With PBE, we obtain for orthorhombic ruthenium ditelluride (uniaxial strain ε = +2.4% along [100]) a uniaxial stress, positive in tension of 2.935 GPa. Calculations on Al2CoRh in P4/mmm (uniaxial strain ε = +0.75% along [100]) with RPBE yield a density of states within about 0.2 eV of the Fermi level of 0.400 states/eV per atom, a mean Fermi velocity of 3.621 10⁵ m/s, an energy relative to the unstrained cell of 0.619 meV/atom and a uniaxial stress, positive in tension of 1.996 GPa. Calculations on ErMnCu4Sn in Pnma with PBE yield a formation energy of -0.14 eV per atom. Calculations on B2NP in P-6m2 with LDA yield a hole mass (harmonic mean over directions) of 0.121 m_e. Calculations on Ga4InAs5 in Imm2 (biaxial ε∥ = -1%, (001) plane) with HSE06 yield a calculated band gap of 0.79 eV. Experiment gives Ga0.8In0.2As (alloy, F-43m) a band gap of 1.13 eV (film, 300 K, direct; epitaxial single crystal on (100) GaAs, n = 1e17-1e18 cm-3, electroreflectance). With PBE, we obtain for BiYO4 in I41/amd a lowest optical phonon at the zone centre (negative if imaginary) of 34.91 cm⁻¹. Calculations on MoTiCa2O6 in Fm-3m with LDA (remark: doubtful: it includes the strain energy of another functional's geometry) yield a formation energy of -3.08 eV per atom. With PET-MAD-S 1.6 (machine-learned potential), we obtain for γ-CuTi in P4/nmm a formation energy of -0.15 eV per atom. As measured, CuTi (P4/nmm) has a formation enthalpy of -22.25 kJ/mol, or -0.1153 eV/atom (calorimetry). Calculations on AlBNAs in P-6m2 with PBE+D3(BJ) yield a lattice constant a of 3.253 Å, a lattice constant c of 6.506 Å, a density of 3.528 g/cm³, a mean distance to the nearest neighbour of 1.878 Å, a shortest distance from As to its first shell of neighbours of 1.878 Å and a longest distance from As to its first shell of neighbours of 1.878 Å. With PBE, we obtain for Al2PAs in R3m an elastic constant C33 of 148.8 GPa, an elastic constant C44 of 38.09 GPa, a Poisson's ratio (Hill average) of 0.258, a Vickers hardness (empirical estimate) of 6.510 GPa, a longitudinal speed of sound in a polycrystal of 6.649 km/s and a transverse speed of sound in a polycrystal of 3.799 km/s. Calculations on Li4AsCl in R-3m with PET-OMat-S (machine-learned potential) yield a lowest optical phonon at the zone centre (negative if imaginary) of -71.96 cm⁻¹. Calculations on Au3K2 in Immm (biaxial ε∥ = +3.6%, (001) plane) with LDA yield a volume of 26.3 Å³ per atom. Experiment gives unstrained Au3K2 (Immm) a volume of 27.04 Å³/atom (diffraction). Calculations on Pb2SrCaO6 in P4/mmm (lattice parameters set to CaSrTi2O6 values) with PBEsol yield a mean distance to the nearest neighbour of 2.094 Å and a mean distance from the Pb site to its 6 nearest neighbours of 1.937 Å. Calculations on Ti2HfBa3O9 in P4/mmm with PBEsol yield a formation energy of -3.33 eV per atom. With PBEsol, we obtain for Ni3Pd3FeMn in P-4m2 a density of states within about 0.2 eV of the Fermi level of 0.684 states/eV per atom, a spin polarisation near the Fermi level of -53.61 % and a largest spin moment on one atom of 3.539 μB. Calculations on SnC3 in P-4m2 with PET-OMat-S (machine-learned potential) yield an elastic constant C44 of 122.4 GPa, a Poisson's ratio (Hill average) of 0.288, a Vickers hardness (empirical estimate) of 14.88 GPa, a longitudinal speed of sound in a polycrystal of 7.317 km/s, a transverse speed of sound in a polycrystal of 3.993 km/s and an elastic Debye temperature of 607.6 K.